First-principles data

According to HSE06@PBE, ZnInAlS4 in I-4 has a calculated direct gap Eg,dir of 3.402 eV. At the PBEsol level, Pb2TiHfO6 in Amm2 shows a calculated direct gap Eg,dir of 2.193 eV. At the HSE06 level, an atomically thin sheet of TiBr2 (uniaxial strain of +2.4% parallel to the shortest primitive vector, no Poisson relaxation) shows a calculated direct gap Eg,dir of 0.746 eV. At the GW (G0W0 from PBE) level, WSSe in P-3m1 (under biaxial strain of +1.2% in the (0001) plane) (remark: doubtful) shows a calculated direct gap Eg,dir of 2.748 eV. Experimentally, WSSe (alloy, P63/mmc) has an optical gap of 1.77 eV (1 layer, micro-photoluminescence peak).